DFT results

* Al2LaCu (F-43m): vdW-DF2 calculated energy gap 0.00 eV
* RhCu5 (P2/m): HISS calculated energy gap 0.00 eV
* Y3Sc2AlN6 (C2/m, #12): HSE calculated minimum vertical band gap 1.286 eV
* YRhIn2 (Cmcm, #63): HISS mean atomic volume 21.5 Å³ per atom
* 2H-ZnSe: DFT-LDA mean atomic volume 22.2 Å³ per atom; vs observed: volume = 22.39 Å³/atom (diffraction)
* LaNiON (Pmmm, #47): HSE mean atomic volume 12.9 Å³ per atom
* TaW (Cmmm, #65): HSE density of electronic states g(E) within roughly 0.2 eV on either side of the Fermi level 0.631 states/eV per atom, average Fermi velocity 7.311 10⁵ m/s
* Li2YBiTe4 (P2/m, #10): GW (G₀W₀@r2SCAN) calculated energy gap 1.98 eV
* CaMg2Bi2 (P-3m1, #164): r²SCAN a-axis length 4.747 Å, unit cell dimension c 7.706 Å, mass density 5.595 g/cm3, mean nearest-neighbour distance 2.996 Å, d_min(Ca–first shell) 3.318 Å, first-shell Ca bond distance (max.) 3.318 Å; vs observed: a = 4.724 Å (trigonal CaAl2Si2-type, 300 K, powder XRD), density = 5.8 g/cm³ (Al2CaSi2 type, direct density measurement)
* LuTaN2O (Fmm2, #42): HSE mass density 10.90 g/cm3, mean nearest-neighbour distance 2.032 Å, a-axis length 7.686 Å, cell parameter along the b axis 7.939 Å, unit cell dimension c 7.987 Å, mean bond length between the Lu site and its 8 nearest neighbours 2.593 Å
* CdSn3O4 (Amm2): HSE06+D3(BJ) (remark: doubtful) calculated energy gap 0.60 eV
* InAlN2 (P3m1, #156), +0.75% uniaxial strain along [0001]: GGA-PBEsol mean atomic volume 12.9 Å³ per atom